First-principles data

| Compound | Symmetry | Case | lab value | Functional | Remark | Result |
|---|---|---|---|---|---|---|
| hexagonal CuY3Mg3Si2 | P-62m | - | - | HSE06 | doubtful: it includes the strain energy of another functional's geometry | E_form -0.59 eV atom⁻¹ |
| B2 barium monotelluride | - | neutral tellurium vacancy defect, 32-atom cell, Ba-rich growth conditions | - | PET-OMat-S (machine-learned potential) | - | defect formation enthalpy ΔHf -0.08 eV |
| trigonal Nb4Ta4CN3 | P3m1 | neutral nitrogen vacancy defect (site 1 of 3), pure-element reservoirs, 48-atom supercell | - | r2SCAN | - | defect formation enthalpy ΔHf 3.00 eV |
| monoclinic Zn2HgSe3 | Cc | (010) surface plane, 12.3 Å slab | - | HSE06 | - | surface energy 0.25 J m⁻² |
| LiF | Fm-3m | neutral Li vacancy, 32-atom cell | - | r2SCAN | - | mean outward NN displacement Δr around the defect 0.080 Å; maximum change in position of a host atom 0.080 Å |
| MgZn2S3 | Cmc21 | neutral O interstitial, 48-atom cell | - | PBEsol | - | calculated largest eigenvalue gap in the neighborhood of the Fermi level 2.528 eV; calculated occupied-unoccupied gap 2.528 eV |
| Si | P21/m | (100) surface, 14.2 Å film, hydrogen-capped | bulk Si (Fd-3m): smallest direct gap = 3.45 eV (low temperature) | revTPSS | - | calculated direct band gap 0.835 eV |
| MgGa2Te4 | R-3m | - | - | HSE06+D3 | - | calculated band gap 0.67 eV |
| YZn2Ge2 | Cmcm | (001) surface, 7.9 Å film | - | PBEsol | - | WF 3.96 eV |
| orthorhombic Sn2Nb | Fddd | - | - | PBEsol | - | compression modulus 109 GPa |
| B20 NiSi | P213 | Sn substituting for Ni, 1 in 16 | - | rVV10 | - | mean density of states in a window of roughly ±0.4 eV centred on EF 0.367 states/eV per atom |
| orthorhombic ScPO4 (scandium orthophosphate) | Cmcm | - | ScPO4 (I41/amd): volume = 10.50 Å³/atom (diffraction) | LDA | - | average volume per atom 11.2 Å³/atom |
| ZrTiSi4 | P-1 | - | - | PBEsol | - | average volume per atom 15.2 Å³/atom |
| tetragonal AgAlTe2 (silver aluminium telluride) | I-42d | substitutional beryllium impurity at the silver site, substitution level 1/10 | - | mBEEF | doubtful: it includes the strain energy of another functional's geometry | substitutional energy 1.60 eV |
| PdF4 | Fdd2 | (100) surface, 6.9 Å film | - | HISS | - | calculated direct band gap 2.523 eV |
| cubic GeC2N4 | Pn-3m | - | - | LDA | doubtful: it includes the strain energy of another functional's geometry | E_form 0.13 eV atom⁻¹ |
| La2NiAgZn | P21/m | (001) surface, 6.9 Å film | - | PBEsol | - | surface energy 0.84 J m⁻² |
| monoclinic Zn10AuPt4 | C2/m | neutral zinc self-interstitial, supercell size: 45 atoms | - | r2SCAN | - | maximum change in position of a host atom 0.314 Å |
| orthorhombic Cu2ScSi | Cmcm | - | - | PET-MAD-S 1.6 (machine-learned potential) | - | lowest zone-center optical phonon frequency (negative if imaginary) 116.9 1/cm |
| Ca2PdNiAs4 | Pm | - | - | vdW-DF3-opt2 | - | mean density of states in a window of roughly ±0.4 eV centred on EF 0.386 states/eV per atom |
| Y2IrNi | P21/m | (100) surface, 10.4 Å film | - | HSE12+SOC | - | calculated band gap 0.00 eV |
| wurtzite beryllia | P63mc | substitutional germanium impurity at the beryllium site, substitution level 1/36 | undoped BeO (wurtzite, P63mc): band gap = 10.6 eV | HSE06 | - | calculated largest eigenvalue gap in the neighborhood of the Fermi level 4.797 eV; calculated occupied-unoccupied gap 4.797 eV |
| Al5P2Sb3 | I-4m2 | (100) surface, 8.3 Å film | - | PBEsol | - | surface energy 0.67 J m⁻² |
| tetragonal InPd12Sc3 | P4/mmm | - | - | r2SCAN | - | mean density of states in a window of roughly ±0.4 eV centred on EF 0.645 states/eV per atom |
| hexagonal SnTaSe2 | P-6m2 | (11-20) surface plane, 10.2 Å slab | - | PBEsol | - | surface energy 0.97 J m⁻² |
| ilmenite-type zinc metatitanate | - | substitutional bismuth impurity at the zinc site, substitution level 1/8 | - | AM05 | - | total magnetic moment per cell 0.999 Bohr magnetons; largest on-site spin moment 0.217 Bohr magnetons |
| orthorhombic InSc2N3 | Cmcm | (001) surface plane, 6.8 Å slab | - | HSE06 | - | calculated band gap 2.53 eV |
| BaRuP | P4/nmm | (100) surface, 8.1 Å film | - | HSEsol+SOC | - | calculated band gap 0.00 eV |
| monoclinic Zn3BeSeTe3 | Cm | (010) surface plane, 10.3 Å slab | - | PBEsol | - | ionisation energy 5.33 eV |
| orthorhombic BiPbFr | Imm2 | (100) surface plane, 10.3 Å slab | - | r2SCAN | - | electron affinity χ 2.54 eV |
| trigonal TiLi2N2 | P-3m1 | (11-20) surface plane, 9.1 Å slab | - | LDA | - | electron affinity χ 2.61 eV |
| cubic Au7Ni | Fm-3m | substitutional indium impurity at the gold site (next to 10 Au and 2 Ni), substitution level 1/28 | - | PBEsol | - | substitutional energy -0.62 eV |